First-principles data

HSE06 hybrid DFT predicts that Sr2AlV11O22 [Amm2] has a theoretical bandgap energy of 1.31 eV. r2SCAN meta-GGA predicts that Mg3ZrCo8 [P3m1] has a theoretical bandgap energy of 0.00 eV. HSE06 hybrid DFT predicts that Na4BaBr6 [Cmcm] has a theoretical bandgap energy of 5.46 eV. HSE06 hybrid DFT predicts that Na2AgAs [Cmcm] has a theoretical bandgap energy of 1.25 eV. HSE06 hybrid DFT predicts that LiBeF3 [C2/c] has a theoretical bandgap energy of 10.71 eV. HSE06 hybrid DFT predicts that FrFe2S3 [Cmcm] has a theoretical bandgap energy of 2.48 eV. HSE06 hybrid DFT predicts that Ho2CuGe4O12 [P-1] (remark: 4f levels left out) has a theoretical bandgap energy of 4.30 eV. HSE06 hybrid DFT predicts that BaCu2GaS4 [I-42m] has a theoretical bandgap energy of 0.00 eV. HSE06 hybrid DFT gives AgRuTeO6 [P-31c] a theoretical bandgap energy of 1.04 eV. HSE06 hybrid DFT gives CsAgCeCl6 [P-31c] a theoretical bandgap energy of 2.09 eV. r2SCAN meta-GGA predicts that Zr4PtN2 [Cmcm] has a theoretical bandgap energy of 0.00 eV. HSE06 hybrid DFT gives SrCaAg2P2 [P-3m1] a theoretical bandgap energy of 0.85 eV. HSE06 hybrid DFT predicts that LaRu2SnP [P4/nmm] has a theoretical bandgap energy of 0.00 eV. r2SCAN meta-GGA predicts that YMg4Ag2 [Cmmm] has a theoretical bandgap energy of 0.00 eV. r2SCAN meta-GGA gives Pt7Zn12 [Pbam] a theoretical bandgap energy of 0.00 eV. GW (G0W0 from r²SCAN) gives barium trisulfide [P21212] a theoretical bandgap energy of 2.46 eV. Measurements on BaS3 (P-421m) find a band gap of 2.51 eV (nanostructure, diffuse reflectance). GW (G0W0 from r²SCAN) predicts that strontium dioxide [Pnma] has a theoretical bandgap energy of 5.61 eV. HSE06 hybrid DFT predicts that CdPdCl4 [P21/c] has a theoretical bandgap energy of 2.44 eV. r2SCAN meta-GGA predicts that MgSnTeO6 [P-31c] has a theoretical bandgap energy of 2.05 eV. HSE06 hybrid DFT predicts that YScTeSe [R3m] has a theoretical bandgap energy of 0.00 eV. HSE06 hybrid DFT predicts that SbAsTeSe2 [R3m] has a theoretical bandgap energy of 0.48 eV. HSE06 hybrid DFT predicts that FeSnF6 [C2/m] has a theoretical bandgap energy of 2.47 eV. HSE06 hybrid DFT gives ZnMn2CrO6 [P1] a theoretical bandgap energy of 1.02 eV. HSE06 hybrid DFT predicts that TaV2Se4S2 [P3m1] has a theoretical bandgap energy of 0.00 eV.